Within r²SCAN, La$_{2}$Cu$_{2}$O$_{5}$ (P4$_{2}$/m, tetragonal) is found to have an atomic volume of 13.6 Å³/atom. In the lab, La2Cu2O5 (Pbam) shows a volume of 12.44 Å³/atom (10 K, diffraction).

Within r²SCAN0, lithium trifluoroberyllate (Pbca, orthorhombic) is found to have an atomic volume of 9.1 Å³/atom.